First-principles data

Task: estimate the MACE-MPA-0 (a learned potential that was trained on PBE), at its own relaxed structure and not DFT's result for anglesite (PbSO4) (Pnma).
Answer: V/N 14.2 Å³/atom

Task: estimate the rev-vdW-DF2 result for NaCrSi2O6 (C2/c).
Answer: bulk modulus K 121 GPa
In the lab, NaCrSi2O6 (C2/c) shows a bulk modulus of 134 GPa (with a fitted pressure derivative of 2.0, by high-pressure x-ray diffraction, on a single crystal).